(10-2) Nb3CsSe3 surface (P21/m, #11) by r²SCAN → WF 3.60 eV
AlMg2SbN4 (Pmn21, #31) by HSE → computed band-gap energy 3.09 eV
Ru7Zr4As6 (Im-3m, #229) by r²SCAN → shear modulus of elasticity 95 GPa, modulus of elasticity 246 GPa
Sn2TlSbTe2 (P-3m1, #164) by r²SCAN → volume per atom 31.9 Å3/atom
Hf2CoCuSn2 (P-4m2) by r²SCAN → bulk modulus B 131 GPa
(010) SnZnN2 surface (Pmc21, #26) by r²SCAN → surface energy 0.99 J/m^2
(11-20) TiCdO3 surface (R3c, #161) by r²SCAN → surface energy 1.19 J/m^2
Ga5ZnTa2 (P-4m2, #115), spin-orbit: if heavy by the bands' velocities (r²SCAN, with PBEsol's spin-orbit correction) → plasma frequency ωp (r²SCAN, with any spin-orbit correction) 3.40 eV
TiPtO4 (I41md, #109) by r²SCAN, Reuss's bound at 300 K → r2SCAN-calculated K_Reuss at room temperature 236.2 GPa
Sc3CCl3 (I4132, #214) by r²SCAN → volume per atom 17.9 Å3/atom
Nb6InSn (Pm-3) by r²SCAN → volume per atom 18.7 Å3/atom
SnS (P213, #198) by HSE → computed band-gap energy 2.11 eV; vs measured: SnS (Pnma): band gap 1.01 eV (powder, diffuse reflectance spectroscopy)